Crystal & Symmetry & System & Method & Remark & Result & expt. \\
\hline
LaNi₂PN & Cmcm & - & optPBE-vdW & - & energy of formation -0.91 eV per atom & - \\
MgYAu₂Cd₂ & P3̄m1 & - & HSE & - & density of states within about 0.2 eV of the Fermi level 0.400 states/eV per atom & - \\
wurtzite cadmium(II) selenide & P6₃mc & ε_[11̄00] = +2%, uniaxial & MACE-MPA-0+D3(BJ) (machine-learned potential) & - & energy relative to the unstrained cell 1.192 meV/atom; uniaxial stress, positive in tension 0.676 GPa & - \\
TiSnO₄ & I4̄m2 & (001) plane strained biaxially by +1.5% & r²SCAN & - & computed band gap 2.67 eV & - \\
K₂CdSnO₄ & I4̄ & - & vdW-DF3-opt2 & - & volume 17.9 Å³ per atom & - \\
NaBiTi2O6 & R3 & on the lattice of NaBiHf2O6 & HSE03+SOC & doubtful & computed smallest direct gap 4.001 eV & unstrained Bi0.5Na0.5TiO3 (rhombohedral perovskite, R3c): band gap = 3.3 eV \\
Ba₄S₃O & C2/m & - & vdW-DF-cx & - & computed smallest direct gap 2.140 eV & - \\
Hf₃C₂F & P3̄m1 & - & SevenNet-0 (machine-learned potential) & - & bulk modulus 218 GPa & - \\
Zr₃Sn & Pm3̄m & - & WC & - & density of states within about 0.4 eV of the Fermi level 1.257 states/eV per atom & - \\
InAlTe3 & Cc & - & r²SCAN & - & volume 35.0 Å³ per atom & - \\
NiSnSeS₂ & C2/m & - & rVV10 & - & lowest optical phonon at the zone centre (negative if imaginary) 27.74 cm⁻¹ & - \\
RuPdSi₂ & Pmc2₁ & - & GGA-PBEsol & - & elastic Debye temperature 508.1 K & - \\